Computed values

Task: estimate the LDA result for RbSnSb (R3m).
Answer: cell volume per atom 36.3 Å^3/atom

Q: What does HSE06 give for Ru2Ni3Ag (P4/mmm)?
A: The cell volume per atom is 12.5 Å^3/atom.

Task: estimate the r²SCAN result for Ba2CaB2Se4S2 (P-1).
Answer: cell volume per atom 26.5 Å^3/atom

Q: What does BEEF-vdW give for CdSiN2 (I-42d) (under 5 GPa pressure)?
A: The cell volume per atom is 11.8 Å^3/atom.

Q: What does vdW-DF2 give for L12 HfPt3 (Pm-3m)?
A: The cell volume per atom is 17.8 Å^3/atom.
In the lab, HfPt3 (P63/mmc) shows a volume of 15.83 Å³/atom (diffraction).

Q: What does PBEsol give for WPt4 (I4/m)?
A: The cell volume per atom is 15.0 Å^3/atom.

Task: estimate the r²SCAN result for Zr2GeN (P63/mmc).
Answer: cell volume per atom 15.9 Å^3/atom

Task: estimate the PBEsol result for SrTa2Si2C (P4/mmm).
Answer: cell volume per atom 17.5 Å^3/atom

Task: estimate the LDA result for Rh2CdPb3 (Fmmm).
Answer: cell volume per atom 22.3 Å^3/atom

Q: What does r²SCAN give for NaLa2TaO6 (P21/c) (+3% uniaxial strain along [100])?
A: The cell volume per atom is 14.0 Å^3/atom.

Q: What does HSE06 give for Ni10SnGe (C2/m) (remark: doubtful: it relaxed to a cell whose proportions differ from the given one's by over 8%)?
A: The cell volume per atom is 11.9 Å^3/atom.

Q: What does MACE-MPA-0 (machine-learned potential) give for Ti2HfNbRu4 (P4/mmm)?
A: The cell volume per atom is 15.5 Å^3/atom.

Q: What does PBEsol give for Ag5BrI4 (I4/mmm) (biaxially strained by -1% in the (110) plane)?
A: The cell volume per atom is 25.8 Å^3/atom.

Task: estimate the Stillinger-Weber (force field) result for HgZn3S2Te2 (R3m).
Answer: cell volume per atom 24.9 Å^3/atom

Task: estimate the r²SCAN result for Ti2Co (I4/mmm).
Answer: cell volume per atom 14.4 Å^3/atom
As measured, Ti2Co (Fd-3m) has a volume of 12.70 Å³/atom (diffraction).

Task: estimate the SOGGA result for BaAu2Zn2 (I4/mmm).
Answer: cell volume per atom 21.8 Å^3/atom

Task: estimate the PBEsol result for Hg3Zn3SeS3Te2 (Cm).
Answer: cell volume per atom 25.5 Å^3/atom

Task: estimate the HSE06 result for GaAlAs2 (R3m).
Answer: cell volume per atom 22.9 Å^3/atom

Q: What does r2SCAN+D3(BJ) give for In3Ga4P6As (R3m) (biaxially strained by +1.5% in the (0001) plane)?
A: The cell volume per atom is 23.1 Å^3/atom.

Task: estimate the PBEsol result for wolframite-type NiMoO4 (P2/c) (+1% biaxial strain in the (010) plane) (remark: not the ground state).
Answer: cell volume per atom 10.3 Å^3/atom

Q: What does r²SCAN give for Ga2Si2O7 (C2/m)?
A: The cell volume per atom is 10.4 Å^3/atom.

Task: estimate the PBEsol result for RuGa2 (I4/mmm).
Answer: cell volume per atom 13.9 Å^3/atom

Q: What does mBEEF give for CoPdAu2In (P3m1) (remark: not the ground state)?
A: The cell volume per atom is 17.9 Å^3/atom.

Task: estimate the PBEsol result for Ti2Ge5C7 (R3m).
Answer: cell volume per atom 12.2 Å^3/atom